DFT results

chalcopyrite copper aluminium disulphide, (001)-plane biaxial strain: +0.5% / PET-MAD-S 1.6 (machine-learned potential) / volume 18 Å³ per atom [experiment: unstrained CuAlS2 (I-42d): volume 18.38 Å³/atom (diffraction)]
Sn4GeS4Se6 (space group P3m1, #156), +3.6% axial strain in the [0001] direction / r2SCAN+D3(BJ) / energy relative to the unstrained cell 2.057 meV/atom / uniaxial stress, positive in tension 0.783 GPa
Kr (space group Fm-3m) / DD-r2SCANH / calculated band gap 12.1 eV [experiment: Kr (solid, Fm-3m): band gap 11.7 eV (20 K, optical absorption)]
TiWMn (space group I4mm, #107), (110)-plane biaxial strain: +2% / mBEEF (remark: doubtful: the differences between the cells may be largely numerical noise or rounding) / density of states within about 0.2 eV of the Fermi level 0.416 states/eV per atom / mean Fermi velocity 5.345 10⁵ m/s
UFeAl (space group P-62m, #189) / PBEsol / lattice constant a 6.426 Å / lattice constant c 3.963 Å / density 11.28 g/cm³ / mean distance to the nearest neighbour 2.575 Å [experiment: a = 6.672 Å (Fe2P type)]
Sb5Ga2P6As (space group R3m), on the lattice of In5Ga2P6As / AM05 / density of states within about 0.4 eV of the Fermi level 0.369 states/eV per atom
wurtz-stannite CZGeSe, (100)-plane biaxial strain: -1.6% / PET-OMAD-S (machine-learned potential) / energy relative to the unstrained cell 3.952 meV/atom / mean in-plane stress, positive in tension -1.826 GPa
Zn3Hg3Se5Te (space group P3m1, #156) / Stillinger-Weber (force field) / lowest optical phonon at the zone centre (negative if imaginary) 23.39 cm⁻¹
CdMg5Se6 (space group P3m1) / mBEEF / volume 27 Å³ per atom
Fe3Zn (space group Fm-3m) / SevenNet-l3i5 (machine-learned potential) / volume 12 Å³ per atom
ZrSe3 (zirconium triselenide) (space group P2_1/m, #11), (001)-plane biaxial strain: +3% / r2SCAN+D3(BJ) / longest distance from Zr to its first shell of neighbours 2.952 Å / strain normal to the (001) plane -1.678 %
NbSnS3Se (space group P3m1), on the lattice of NbPtS3Se / optB86b-vdW / density of states within about 0.2 eV of the Fermi level 0.355 states/eV per atom
FrK2AgAu2Bi2 (space group C2/m, #12) / PBEsol / volume 32 Å³ per atom
chalcopyrite zinc silicon diphosphide / r²SCAN / calculated band gap 1.6 eV [experiment: band gap 2.1 eV (chalcopyrite)]
Ca2Ir4InGe3 (space group P-4m2, #115), -3.6% axial strain along [001] at fixed cross-section / PBEsol / energy relative to the unstrained cell 15.87 meV/atom / uniaxial stress, positive in tension -8.194 GPa
Ti2ZrSe2Te4 (space group P3m1), +0.8% biaxial strain in the (0001) plane / PBEsol / density of states within about 0.2 eV of the Fermi level 0.693 states/eV per atom